First-principles data

[DFT-HSE06] Cd6S5Te (R3), at 1.5 GPa: length of lattice vector a = 7.290 angstrom, c-axis lattice parameter = 20.57 angstrom, density = 5.063 g/cm^3, average nearest-neighbor distance = 2.551 angstrom, minimum first-shell distance around Cd = 2.515 angstrom, longest center-to-vertex distance in the Cd coordination polyhedron = 2.769 angstrom
[r²SCAN+D3(BJ)] C₇H₅BrO₂ (No. 4): length of lattice vector a = 3.850 angstrom, unit-cell parameter b = 5.989 angstrom, c-axis lattice parameter = 14.08 angstrom, density = 2.056 g/cm^3, average nearest-neighbor distance = 1.185 angstrom, conventional-cell β = 90.31 degrees
[DFT-r2SCAN] Ti₄RuAu (No. 123), uniaxial strain ε = +3.6% along [001]: length of lattice vector a = 3.009 angstrom, c-axis lattice parameter = 10.82 angstrom, density = 8.294 g/cm^3, average nearest-neighbor distance = 2.751 angstrom, minimum first-shell distance around Ru = 2.645 angstrom, longest center-to-vertex distance in the Ru coordination polyhedron = 2.645 angstrom
[DFT-PBEsol] Co2Pt2Ni3 (C2/m), +0.8% uniaxial strain along [010]: length of lattice vector a = 8.079 angstrom, unit-cell parameter b = 3.622 angstrom, c-axis lattice parameter = 5.756 angstrom, density = 13.64 g/cm^3, average nearest-neighbor distance = 2.526 angstrom, minimum first-shell distance around Ni = 2.530 angstrom
[r²SCAN+D3(BJ)] NbWMoSe₆ (No. 8), (010)-plane biaxial strain: -3%: length of lattice vector a = 12.51 angstrom, unit-cell parameter b = 3.403 angstrom, c-axis lattice parameter = 9.765 angstrom, density = 7.875 g/cm^3, average nearest-neighbor distance = 2.517 angstrom, minimum first-shell distance around Mo = 2.516 angstrom
[DFT-r2SCAN] D022 TaPd₃ (No. 139): length of lattice vector a = 3.895 angstrom, c-axis lattice parameter = 8.004 angstrom, density = 13.68 g/cm^3, average nearest-neighbor distance = 2.754 angstrom; vs lab value: a = 3.88, c = 7.978 Å (D022)
[DFT-PBEsol] Co₂PtSiGe (No. 38): length of lattice vector a = 5.107 angstrom, unit-cell parameter b = 3.468 angstrom, c-axis lattice parameter = 7.812 angstrom, density = 9.931 g/cm^3, average nearest-neighbor distance = 2.368 angstrom, minimum first-shell distance around Co = 2.313 angstrom
[DFT-r2SCAN] Cu3PSe4 (Pmn21), +2% uniaxial strain along [100]: length of lattice vector a = 7.828 angstrom, unit-cell parameter b = 6.611 angstrom, c-axis lattice parameter = 6.357 angstrom, density = 5.426 g/cm^3, average nearest-neighbor distance = 2.318 angstrom, minimum first-shell distance around P = 2.261 angstrom; vs lab value: Cu3PSe4 (Pmn21): a = 7.697, b = 6.661, c = 6.381 Å (diffraction, on the paper's own axes)
[DFT-PBEsol] GdCuSTe (No. 166), uniaxial strain ε = +1% along [0001]: length of lattice vector a = 4.364 angstrom, c-axis lattice parameter = 33.68 angstrom, density = 6.824 g/cm^3, average nearest-neighbor distance = 2.645 angstrom, minimum first-shell distance around S = 2.657 angstrom, longest center-to-vertex distance in the S coordination polyhedron = 2.839 angstrom
[DFT-HSE06] InTaO₄ (indium tantalate) (No. 63), (001)-plane biaxial strain: -2.4%: length of lattice vector a = 5.843 angstrom, unit-cell parameter b = 8.718 angstrom, c-axis lattice parameter = 6.845 angstrom, density = 6.854 g/cm^3, average nearest-neighbor distance = 1.876 angstrom, minimum first-shell distance around Ta = 1.805 angstrom
[r²SCAN+D3(BJ)] ZrTe₅ (zirconium pentatelluride) (No. 63): length of lattice vector a = 4.016 angstrom, unit-cell parameter b = 14.74 angstrom, c-axis lattice parameter = 13.68 angstrom, density = 5.981 g/cm^3, average nearest-neighbor distance = 2.885 angstrom, minimum first-shell distance around Te = 2.757 angstrom; vs lab value: a = 3.98, b = 14.5, c = 13.72 Å (orthorhombic Cmcm, earlier experimental structure determination, on the paper's own axes), density 6.079 g/cm³ (298 K, pycnometry)
[DFT-r2SCAN] Ni₇Ge₂Si₂ (No. 156), under an applied pressure of 9 GPa: length of lattice vector a = 3.841 angstrom, c-axis lattice parameter = 9.653 angstrom, density = 8.242 g/cm^3, average nearest-neighbor distance = 2.278 angstrom, minimum first-shell distance around Ge = 2.218 angstrom, longest center-to-vertex distance in the Ge coordination polyhedron = 2.572 angstrom
[DFT-r2SCAN] TaPd₆Zn (No. 123): length of lattice vector a = 3.921 angstrom, c-axis lattice parameter = 7.742 angstrom, density = 12.35 g/cm^3, average nearest-neighbor distance = 2.746 angstrom, minimum first-shell distance around Zn = 2.772 angstrom, longest center-to-vertex distance in the Zn coordination polyhedron = 2.772 angstrom
[DFT-r2SCAN] Hf₄MgC₂As (No. 187), uniaxial strain ε = +1.6% along [0001]: length of lattice vector a = 3.333 angstrom, c-axis lattice parameter = 14.29 angstrom, density = 10.11 g/cm^3, average nearest-neighbor distance = 2.473 angstrom, minimum first-shell distance around Mg = 3.333 angstrom, longest center-to-vertex distance in the Mg coordination polyhedron = 3.333 angstrom
[DFT-r2SCAN] cubic strontium ferrate(IV), (111)-plane biaxial strain: -1%: length of lattice vector a = 3.815 angstrom, density = 5.728 g/cm^3, average nearest-neighbor distance = 2.063 angstrom, minimum first-shell distance around Fe = 1.907 angstrom, longest center-to-vertex distance in the Fe coordination polyhedron = 1.907 angstrom, strain component in the direction normal to (111) = 0.490 %; vs lab value: unstrained SrFeO3 (perovskite, Pm-3m): a = 3.869 Å (cubic or pseudocubic cell), density 5.488 g/cm³ (from unit-cell volume)
[r²SCAN+rVV10] C₁₆Co₃CrNO₁₄ (No. 11), under an applied pressure of 2 GPa: length of lattice vector a = 8.325 angstrom, unit-cell parameter b = 10.09 angstrom, c-axis lattice parameter = 11.07 angstrom, density = 2.354 g/cm^3, average nearest-neighbor distance = 1.222 angstrom, minimum first-shell distance around Co = 1.747 angstrom